Computed values

When GdLuO$_3$ (Ibca) is calculated with r2SCAN, the shear modulus G is 66 GPa and the Young's modulus is 172 GPa.
We ran r2SCAN on the (110) surface of Y6Al2CH (Fm-3m) and found that its surface formation energy is 1.2 J/m2.
We ran r2SCAN on the (11$\bar{2}$6) face of YBe$_3$O$_3$F$_3$ (R3) and found that its surface formation energy is 0.8 J/m2.
We ran HSE06 on wolframite-type gallium orthotantalate (P2/c) and found that its calculated electronic band gap is 5.2 eV. As measured, GaTaO4 (P2/c) has a band gap of 4.61 eV (powder, diffuse reflectance).